Computed values

We ran PBE on a (111) film of NiTi2 (about 10 Å thick, with Ta for the outermost Ti) and found that its work function φ is 3.5 eV.

We ran HSEsol on SSeSn$_2$(11$\bar{2}$0) surface in R$\bar{3}$m, rhombohedral (slab thickness = 8.4 Å) and found that its calculated E$_g$^dir is 1.508 eV.

We ran r²SCAN on an indium atom occupying a cadmium lattice site (In$_{Cd}$) in CdSe$_2$Sn in P4/mmm, tetragonal (site fraction 1/8) and found that its energy of substitution is 0.1 eV.

We ran PBEsol on a gallium atom occupying a silicon lattice site (Ga$_{Si}$) (4-fold site) in CGeSi$_2$ in P3m1, trigonal (site fraction 1/18) (remark: doubtful) and found that its DOS near E$_F$ (about ±0.4 eV) is 0.242 states/eV per atom.

We ran r²SCAN on a sheet of CoBr2 and found that its ionization potential (IP) is 6.7 eV.

When a neutral missing silver atom (v$_{Ag}$) in AgLaO$_2$ in P6$_3$/mmc, hexagonal (vs. pure elements, 32 atoms/cell) is calculated with r2SCAN+D4, the E$_{form}$ is 2.2 eV.

When MgO$_4$Sc$_2$ in Fd$\bar{3}$m, cubic is calculated with PBEsol, the atomic volume is 12 A^3/atom.

When a silicon atom occupying a gallium lattice site (Si$_{Ga}$) in BaGa$_2$H$_2$ in P$\bar{3}$m1, trigonal (site fraction 1/12) is calculated with PBEsol, the energy of substitution is 0.3 eV.

We ran r2SCAN+rVV10 on a 2D form of SSeSi in P3m1, trigonal (thickness 1 layer) (remark: doubtful) and found that its ionization potential (IP) is 6.3 eV.

In the lab, bulk PtBiTe (pyrite type) shows a band gap of 0 eV (a metal, no gap). We ran PBE on the (001) surface of PtBiTe in P213 (6.8 Å film) and found that its calculated band gap is 0.2 eV.

When As$_2$Mg$_6$PSb in Fmm2, orthorhombic is calculated with r2SCAN+D3(BJ), the m$_e$* is 0.28 mₑ.

When bulk Cs2NaInCl6 (Fm-3m) is measured, the optical gap is 4.9 eV (powder, UV-vis absorption). When the (110) surface of Cs2NaInCl6 in Fm-3m (11.1 Å film) is calculated with PBEsol+D3, the calculated E$_g$^dir is 2.800 eV.

We ran r²SCAN on a neutral Hf vacancy in HfZrN in Pmn21 (24-atom cell, from the pure elements) and found that its E$_{form}$ is 4.0 eV.

When the (11-20) surface of InBP2 in P3m1 (5.5 Å film) is calculated with LDA (remark: doubtful: it includes the strain energy of another functional's geometry), the surface formation energy is 0.5 J m-2.

When a selenium atom occupying a phosphorus lattice site (Se$_{P}$) in As$_2$Ga$_3$P in Imm2, orthorhombic (site fraction 1/5) is calculated with PBEsol, the cell length a is 3.995 Å, the b is 11.90 Å, the lattice parameter c is 5.614 Å, the mean distance between the dopant and its 4 nearest neighbours is 2.546 Å and the relative change in mean atomic volume is 2.212 %.

Experiment gives BiTe (P-3m1) a = 6.47 Å (298 K). When tsumoite (bismuth monotelluride) is calculated with PBE+D3(BJ), the cell length a is 4.420 Å and the lattice parameter c is 23.75 Å.

We ran r²SCAN on Ag substituting for Li in Na2LiAlH6 in Fm-3m (1 in 4) and found that its calculated maximum bandgap in the neighbourhood of the Fermi energy is 1.781 eV and its calculated electronic gap between occupied and empty levels is 1.781 eV.

When YScB4 in Immm is calculated with r²SCAN (remark: doubtful: it includes the strain energy of another functional's geometry), the ΔH$_f$ is -0.7 eV atom⁻¹.

When a bismuth atom occupying a tellurium lattice site (Bi$_{Te}$) in MoSTe in P$\bar{3}$m1, trigonal (site fraction 1/8) is calculated with PET-MAD-S 1.6+D3(BJ) (machine-learned potential), the energy of substitution is 0.8 eV.

We ran PBE on LaNaO$_{12}$Sr$_2$Ti$_4$ in P$\bar{4}$2m, tetragonal and found that its average high-frequency dielectric constant is 6.441 and its directionally averaged long-wavelength refractive index is 2.538.

We ran PBE on the (100) surface of MnP in Pnma (10.4 Å film) (remark: doubtful) and found that its work function φ is 4.8 eV.

We ran MACE-MPA-0 (machine-learned potential) on a neutral missing oxygen atom (v$_{O}$) (6-fold site) in NbO$_6$Sr$_2$Ti in I4/m, tetragonal (vs. pure elements, 30 atoms/cell) and found that its E$_{form}$ is 6.0 eV.

When a tantalum atom occupying a zirconium lattice site (Ta$_{Zr}$) in BaO$_6$SrZr$_2$ in I$\bar{4}$2m, tetragonal (site fraction 1/8) is calculated with r²SCAN, the cell length a is 5.840 Å, the lattice parameter c is 8.377 Å, the mean distance between the dopant and its 6 nearest neighbours is 2.017 Å and the relative change in mean atomic volume is -0.708 %.

When BrCdCsI$_2$ in P4/mmm, tetragonal is calculated with PBEsol, the atomic volume is 38 A^3/atom.

When a 2D form of Mo$_3$S$_3$Se$_7$W$_2$ in Cm, monoclinic (thickness 1 layer) is calculated with r2SCAN+D3(BJ) (remark: doubtful), the electron affinity (EA) is 4.0 eV.

We ran LDA on YAl3N4 in I4/mmm and found that its ρ is 4.687 g/cc, its average nearest-neighbor distance is 2.012 Å, its cell length a is 4.409 Å, its lattice parameter c is 8.235 Å and its average distance from Al to its 6 nearest neighbors is 2.140 Å.

We ran RPBE on the (110) surface of Co2ZnSn in P4/mmm (4.3 Å film) and found that its work function φ is 4.3 eV.

When CdHgTe$_2$(110) surface in Pmc2$_1$, orthorhombic (slab thickness = 4.0 Å) is calculated with SevenNet-0 (machine-learned potential), the surface formation energy is 0.1 J m-2.

When Al$_2$CoNi in Pmma, orthorhombic is calculated with PBEsol, the ΔH$_f$ is -0.6 eV atom⁻¹.

When BeCo(110) surface in Pm$\bar{3}$m, cubic (slab thickness = 11.0 Å) is calculated with LDA, the DOS near E$_F$ (about ±0.2 eV) is 1.069 states/eV per atom, the spin polarisation near the Fermi level is -46.56 % and the maximum local spin moment is 0.826 μ_B.

We ran PET-OMAD-S (machine-learned potential) on a 2D form of S$_{12}$Se$_3$TeZr$_8$ and found that its mixing enthalpy ΔH$_{mix}$ with respect to Zr$_2$S$_3$Se and Zr$_2$S$_3$Te in the same 2D structure is 0.562 meV/atom.

We ran PBE+D3(BJ) on a 2D form of Hf$_2$S$_8$TiZr in C2/m, monoclinic (thickness 1 layer) and found that its electron affinity (EA) is 5.6 eV.